First-principles data

formula, space group, functional, result, measured
CeI₆LiRb₂, Fm-3m, r2SCAN+U, site-projected magnetic moment of Ce 1.02 Bohr magnetons, -
Fe2RhPd, P4/mmm, r2SCAN, site-projected magnetic moment of Fe 3.38 Bohr magnetons; site-projected magnetic moment of Rh 0.98 Bohr magnetons; site-projected magnetic moment of Pd 0.42 Bohr magnetons, -
BaK₂O₄Os, I-4m2, r2SCAN, site-projected magnetic moment of Os 0.80 Bohr magnetons; site-projected magnetic moment of O 0.14 Bohr magnetons, -
Mn3Sn, Fm-3m, r2SCAN, site-projected magnetic moment of Sn -0.07 Bohr magnetons, -
AuBaPuS₃, Cmcm, r2SCAN, site-projected magnetic moment of Pu 4.77 Bohr magnetons, -
NiPt, Cmcm, r2SCAN, site-projected magnetic moment of Ni 1.05 Bohr magnetons; site-projected magnetic moment of Pt 0.37 Bohr magnetons, "Ni0.5Pt0.5 (alloy, Fm-3m): ordered moment = 0.28 μB (for Ni, magnetic diffuse neutron scattering), ordered moment = 0.17 μB (for Pt, magnetic diffuse neutron scattering)"
Na2LiCrBr6, R3, r2SCAN+U+rVV10, site-projected magnetic moment of Cr 2.93 Bohr magnetons, -
H₂LiO₈P₂V, P2₁2₁2, r2SCAN+U, site-projected magnetic moment of V 1.56 Bohr magnetons, -